ordered W0.5Mo0.5O3 (Cmcm, no. 63), Cmcm configuration, 67% heteroatomic pairs
functional: r2SCAN
remark: doubtful: it includes the strain energy of another functional's geometry
energy of formation: -2.16 eV/atom

RhPd (P4/mmm, no. 123), -3.6% [110] uniaxial strain
functional: LDA
density of states within about 0.2 eV of the Fermi level: 1.817 states/eV per atom
mean Fermi velocity: 3.456 10⁵ m/s

Cd2MoSiO6 (Fm-3m)
functional: PBEsol
volume: 10.5 Å³/atom

PtPdSe2S2 (P2_1/c, no. 14)
functional: HSE06
calculated band gap: 1.20 eV

TaNb2VO10 (Pm), -2% uniaxial strain along [010]
functional: PBEsol
hole mass (harmonic mean over directions): 2.344 m_e
energy relative to the unstrained cell: 3.906 meV/atom
uniaxial stress, positive in tension: -4.464 GPa

CdHg2Te3 (Imm2, no. 44)
functional: Stillinger-Weber (force field)
shear modulus (Hill average): 16.13 GPa
Young's modulus (Hill average): 42.94 GPa
Poisson's ratio (Hill average): 0.331
longitudinal speed of sound in a polycrystal: 2.951 km/s
transverse speed of sound in a polycrystal: 1.482 km/s
elastic Debye temperature: 153.1 K

ZnV2P4O14 (P-1, no. 2)
functional: PBE
largest spin moment on one atom: 1.888 μB

RbMn2F6 (Imma, no. 74)
functional: PBE+U
largest spin moment on one atom: 4.590 μB

L10 PtZn, -1% (001) biaxial strain
functional: PBE
strain normal to the (001) plane: 1.460 %

Si2CGe (P3m1, no. 156), +1.6% [11-20] uniaxial strain
functional: GFN1-xTB (tight binding)
density of states within about 0.2 eV of the Fermi level: 0.060 states/eV per atom
energy relative to the unstrained cell: 1.937 meV/atom
uniaxial stress, positive in tension: 2.410 GPa

KBiO2 (R-3m, no. 166)
functional: MACE-MPA-0 (machine-learned potential)
lowest optical phonon at the zone centre (negative if imaginary): -74.99 cm⁻¹

WTe2, sheet, +0.8% biaxial strain in its plane
functional: WC
density of states within about 0.2 eV of the Fermi level: 0.159 states/eV per atom

MnNiO2 (I4_1/amd, no. 141)
functional: PBE
density: 6.008 g/cm³
mean distance to the nearest neighbour: 2.112 Å
lattice constant a: 4.358 Å
lattice constant c: 8.478 Å
mean distance from the Ni site to its 6 nearest neighbours: 2.154 Å

vacancy-ordered double perovskite cesium hexaiodotellurate
functional: r2SCAN
remark: without LO-TO splitting
top optical phonon: 156 cm-1

Sr2CoMoO6 (Fm-3m), at 2 GPa
functional: rSCAN
net moment: 0.30 μB/atom

VMn5O8 (C2/m, no. 12)
functional: PBE+U
volume: 12.1 Å³/atom

AgSn (P3m1, no. 156)
functional: LDA
volume: 20.9 Å³/atom

TaSbO5 (Cmcm)
functional: PBE
hole mass (harmonic mean over directions): 2.532 m_e
shear modulus (Hill average): 75.36 GPa
Young's modulus (Hill average): 199.8 GPa
Poisson's ratio (Hill average): 0.326
longitudinal speed of sound in a polycrystal: 6.736 km/s

CoNi2Cu (C2/m, no. 12), -1% (001) biaxial strain
functional: PBE
net moment: 0.69 μB/atom

stannous oxide, two-dimensional structure, uniaxial strain εxx = -3%, x ∥ shortest lattice vector
functional: LDA (VWN)
mean electron mass: 0.96 m_e

CoNi3Si8 (P4/mmm)
functional: PBE
remark: doubtful: it includes the strain energy of another functional's geometry
energy of formation: -0.38 eV/atom

CaCuOSe (Cmcm, no. 63)
functional: MACE-MPA-0 (machine-learned potential)
remark: doubtful: it relaxed to a cell whose proportions differ from the given one's by over 8%
energy of formation: -1.42 eV/atom

ordered AlSb0.25As0.75 (P-43m, no. 215), +1.5% [001] uniaxial strain
functional: PBE
density: 3.733 g/cm³
mean distance to the nearest neighbour: 2.528 Å
shortest distance from As to its first shell of neighbours: 2.513 Å
longest distance from As to its first shell of neighbours: 2.514 Å
mean transverse strain: -0.472 %

PbBi2Te4 (I-4m2, no. 119)
functional: PBEsol
volume: 36.5 Å³/atom

niobium stannide (Pm-3m, no. 221), under 3 GPa
functional: LDA
calculated band gap: 0.00 eV
experiment: Nb3Sn (phase not stated) at ambient pressure: band gap 0 eV (a metal, no gap)

Sc2AlN3 (Immm), +3% biaxial strain in the (001) plane
functional: LDA
remark: doubtful
mean electron mass: 0.30 m_e

SrAl2TiO6 (I-42m)
functional: r2SCAN
volume: 9.9 Å³/atom

InGaO3 (R3c, no. 161), +3% [0001] uniaxial strain
functional: r2SCAN
remark: doubtful
hole mass (harmonic mean over directions): 1.487 m_e

ordered AlP0.25As0.75 (Amm2, no. 38)
functional: PBEsol
remark: without LO-TO splitting
top optical phonon: 400 cm-1

TiMoS2Se2 (Pm, no. 6), constrained to the WMoS2Se2 lattice
functional: r2SCAN
density of states within about 0.2 eV of the Fermi level: 0.543 states/eV per atom

Pb2SnTiO6 (P4/mmm, no. 123)
functional: MACE-MPA-0+D3(BJ) (machine-learned potential)
energy of formation: -2.05 eV/atom

Sn3PO4F3 (R3, no. 146)
functional: PET-OMat-S (machine-learned potential)
volume: 18.8 Å³/atom
experiment: volume 17.34 Å³/atom (diffraction)